Computed values

With r²SCAN+U, we obtain for cubic Cs₂KMnF₆ (Fm-3m, No. 225) a volume per atom of 18.5 A^3/atom.
Calculations on benitoite-type BaTiSi₃O₉ with MS2 yield a volume per atom of 13.4 A^3/atom. In experiments on it, the volume is 13.31 Å³/atom (diffraction).
Calculations on tetragonal barium titanate (P4mm, No. 99) with HSE06+D3 yield a volume per atom of 12.4 A^3/atom. Experiment gives it a volume of 12.85 Å³/atom (diffraction).
Calculations on cubic cobalt diselenide with r²SCAN yield a volume per atom of 17.0 A^3/atom. In experiments on it, the volume is 16.76 Å³/atom (diffraction).
Calculations on Mo2C (Pbcn) with PET-OMat (a learned potential that was trained on PBE), at its own relaxed structure and not DFT's yield a volume per atom of 12.5 A^3/atom.
Calculations on CsTmCdTe3 (Cmcm) with r²SCAN+rVV10 yield a volume per atom of 36.3 A^3/atom. Experimentally, it has a volume of 36.54 Å³/atom (293 K, diffraction).
Calculations on rhombohedral silver orthoperiodate (Ag₅IO₆) (R-3c, No. 167) with r²SCAN+D4 yield a volume per atom of 13.4 A^3/atom. Measurements on it find a volume of 13.63 Å³/atom (diffraction).
With HSE06+D3, we obtain for alpha-PdSn₂ a volume per atom of 20.6 A^3/atom. When it is measured, the volume is 21.37 Å³/atom (diffraction).
Calculations on BeAlSiO4(OH) (P21/c) with revTPSS yield a volume per atom of 8.8 A^3/atom. As measured, it has a volume of 8.67 Å³/atom (diffraction).
Calculations on kesterite-type copper zinc germanium sulfide with r²SCAN+D4 yield a volume per atom of 18.3 A^3/atom.
Calculations on Pt2Si (I4/mmm) with RPBE yield a volume per atom of 16.1 A^3/atom. Experiment gives it a volume of 15.49 Å³/atom (diffraction).
Calculations on rhombohedral nickel subsulfide (Ni₃S₂) (R32, No. 155) with BEEF-vdW yield a volume per atom of 13.8 A^3/atom. In experiments on it, the volume is 13.50 Å³/atom (diffraction).
With r²SCAN-L, we obtain for defect chalcopyrite zinc thiogallate (I-4, No. 82) a volume per atom of 21.0 A^3/atom.
Calculations on tetragonal gadolinium vanadate (GdVO₄) (I4₁/amd, No. 141) with RPBE yield a volume per atom of 14.5 A^3/atom. Measurements on it find a volume of 13.86 Å³/atom (293 K, diffraction).
With r²SCAN+D3, we obtain for sillenite-type Bi₁₂GeO₂₀ a volume per atom of 15.7 A^3/atom. When Bi12GeO20 (I23) is measured, the volume is 15.82 Å³/atom (diffraction).
With vdW-DF3-opt2, we obtain for pyrite-type SiP2 (Pa-3) a volume per atom of 15.7 A^3/atom. When it is measured, the volume is 15.36 Å³/atom (diffraction).